Computed values

Crystal, Space group, Case, Method, Remark, Result, observed
AlBN2, Amm2, -, rev-vdW-DF2, -, volume 10 Å3/atom, -
In3GaS6, #146, under biaxial strain of -3% in the (0001) plane, HSEsol, -, calculated E_g (direct) 1.548 eV, -
BiSb3Se3Te3, R3m, -, SCAN, doubtful: it includes the strain energy of another functional's geometry, ΔE_f -0.2 eV per atom, -
AgFeC2O6, #148, -3% [0001] uniaxial strain, PET-OMat-S (machine-learned potential), not the ground state, volume 11 Å3/atom, -
GaVC2, #160, -, PET-MAD-S 1.6 (machine-learned potential), -, lowest zone-centre optic mode frequency (negative when imaginary) 149.4 cm^-1, -
zinc-blende CdS, F-43m, -, GGA-PBEsol, -, hole effective mass m_h* harmonically averaged over directions 0.266 m_0, CdS (phase not stated): hole mass 0.8 m_e (weighted average)
GaAlAs2, Pmn21, -, GGA-PBE, doubtful, static ε_r 14, -
CaZn2Sb2, #164, under 1 GPa, GGA-PBEsol, -, volume 24 Å3/atom, CaZn2Sb2 (P-3m1) at ambient pressure: volume 25.50 Å³/atom (diffraction)
CoW3, #225, -, DFT-LDA, -, volume 14 Å3/atom, -
FeWN2, P-6m2, -, GGA-PBEsol, -, DOS within ~0.4 eV of E_F 0.555 states/eV per atom; maximum local spin moment 2.392 μB, -
InAlBi2, #160, under biaxial strain of +1.6% in the (0001) plane, GGA-PBEsol, -, lattice strain Δd/d_0 of the (0001) planes -1.066 %, -
GaAl6As7, #160, -, GGA-PBE, -, calculated E_g (direct) 1.196 eV, -
SnMgO2, -, sheet, GGA-PBE, -, conduction-band effective mass 0.85 m_0, -
MnFeNi6, #225, under biaxial strain of -1.5% in the (001) plane, GGA-PBEsol, -, net spin moment 1.2 Bohr magnetons per atom, -
SrZn2Ga2, #129, -, GGA-PBE, -, ΔE_f -0.4 eV per atom, -
orthorhombic tridymite (SiO2), #20, +1.5% [010] uniaxial strain, Tersoff (force field), -, volume 16 Å3/atom, unstrained SiO2 (C2221): volume 15.08 Å³/atom (diffraction)